Task: estimate the PBEsol result for C14 TiFe₂ (-1.5% equibiaxial strain in (0001)).
Answer: perpendicular strain ε⊥ along the (0001) normal 1.353 %

Task: estimate the PBEsol result for Rb₃As₅O₉ (P31m).
Answer: ρ_calc 3.663 g/cm3, average nearest-neighbor distance 1.947 Å, lattice parameter a 8.339 Å, unit-cell parameter c 5.834 Å and mean distance d_avg of the 7 nearest atoms from the Rb site 3.083 Å

Task: estimate the PBEsol result for Sn₂PbSi₅ (P-42m) (lattice parameters set to Sn₂GeSi₅ values).
Answer: bulk modulus 91 GPa

Q: What does AM05 give for WO₃ (Pm-3m)?
A: The V/N is 13.9 Å³/atom.
Experiment gives WO3 (P21/c) a volume of 13.22 Å³/atom (diffraction).

Q: What does PBEsol give for IrCo₇ (P-6m2) (+1.5% equibiaxial strain in (0001))?
A: The magnetic moment is 1.49 μB/atom.

Q: What does LDA give for LaNbO₄ (P-4m2)?
A: The E_form is -3.18 eV atom⁻¹.

Task: estimate the r2SCAN+rVV10 result for Re₂O₄Cl₅ (P1) (+1.5% biaxial strain parallel to (001), zero out-of-plane strain).
Answer: magnetic moment 0.09 μB/atom

Task: estimate the PBEsol result for a sheet of SnO (+1.5% uniaxial strain along the shortest lattice vector).
Answer: direction-averaged hole mass mh (harmonic mean) 3.810 m_e, strain energy Es -0.116 meV/atom and uniaxial stress (tension positive) -0.078 N/m

Q: What does PBE give for InFeO₃ (R32)?
A: The magnetic moment is 0.00 μB/atom.

Q: What does PBE give for ordered Ga₁.₅Al₀.₅O₃ (Cm) ([100], [010] shear strain component = +1.5%)?
A: The calculated energy gap is 2.41 eV.
As measured, Ga1.5Al0.5O3 (alloy, monoclinic beta, C2/m) has a band gap of 5.15 eV (film, XPS energy loss onset).

Q: What does MACE-MPA-0 (machine-learned potential) give for Ag3Cd (P63/mmc) (+1.5% uniaxial strain along [0001])?
A: The strain energy Es is 1.196 meV/atom and the uniaxial stress (tension positive) is 1.359 GPa.

Task: estimate the PET-MAD-S 1.6 (machine-learned potential) result for Ga2CS (R-3m).
Answer: second-order elastic constant C44 59.31 GPa, Voigt-Reuss-Hill Poisson ratio ν_VRH 0.263, speed of sound (longitudinal, polycrystalline) 6.657 km/s, polycrystalline transverse sound velocity 3.776 km/s and Debye temperature (elastic) 530.8 K

Q: What does LDA give for In2GaSb3 (I-4m2)?
A: The second-order elastic constant C44 is 31.87 GPa, the Voigt-Reuss-Hill Poisson ratio ν_VRH is 0.283, the empirically estimated Vickers hardness is 3.749 GPa, the speed of sound (longitudinal, polycrystalline) is 3.761 km/s, the polycrystalline transverse sound velocity is 2.069 km/s and the Debye temperature (elastic) is 216.9 K.

Task: estimate the PBE result for Sr₂CaMoO₆ (Fm-3m) (under 1.5 GPa).
Answer: V/N 14.2 Å³/atom
In experiments on Sr2CaMoO6 (P21/c) at ambient pressure, the volume is 13.79 Å³/atom (diffraction).

Q: What does PBEsol give for In2Ga3AlP6 (P3m1) (on the lattice of In2Ga3AlAs6)?
A: The average nearest-neighbor distance is 2.472 Å and the mean distance d_avg of the 4 nearest atoms from the P site is 2.517 Å.

Task: estimate the PBE result for rutile MgF2 (P42/mnm) (+0.8% biaxial strain in the (001) plane).
Answer: calculated energy gap 6.79 eV
In the lab, unstrained MgF2 (P42/mnm) shows an optical gap of 11.8 eV (single crystal, approximate one-photon absorption edge).

Q: What does PBEsol give for BaCaTi₂O₆ (P4/mmm) (ε_[001] = +1%, uniaxial) (remark: doubtful)?
A: The direction-averaged hole mass mh (harmonic mean) is 1.167 m_e.

Q: What does PBE give for AlBiO₄ (P3₁21)?
A: The ρ_calc is 4.982 g/cm3, the average nearest-neighbor distance is 1.819 Å, the lattice parameter a is 5.300 Å, the unit-cell parameter c is 12.33 Å and the mean distance d_avg of the 4 nearest atoms from the Bi site is 2.017 Å.

Task: estimate the PBE result for AlNbO₄ (Cmmm) (+2% equibiaxial strain in (001)).
Answer: largest Nb–ligand distance in the first coordination shell 2.019 Å and perpendicular strain ε⊥ along the (001) normal -0.934 %

Task: estimate the PBEsol result for Ba₂BiTaO₆ (Pmm2).
Answer: E_form -2.53 eV atom⁻¹

Task: estimate the PBE result for a sheet of SnGeSb4Te8 (+0.8% uniaxial strain in its plane, at right angles to a shortest lattice vector).
Answer: lattice parameter a 4.299 Å, unit cell dimension b 7.531 Å, average nearest-neighbor distance 3.000 Å, thickness excluding van der Waals radii 11.31 Å, minimum distance from Ge to its nearest neighbors 2.812 Å and largest Ge–ligand distance in the first coordination shell 2.838 Å

Task: estimate the HSE06@PBE result for AlBN2 (P3m1).
Answer: calculated minimum direct band gap 6.513 eV

Task: estimate the PBE+D3(BJ) result for TiSn₂S₆ (P-3m1) (+0.8% equibiaxial strain in (0001)).
Answer: perpendicular strain ε⊥ along the (0001) normal -0.579 %

Task: estimate the PBEsol result for CdS (P63/mmc).
Answer: V/N 20.1 Å³/atom
In the lab, CdS (F-43m) shows a volume of 24.81 Å³/atom (diffraction).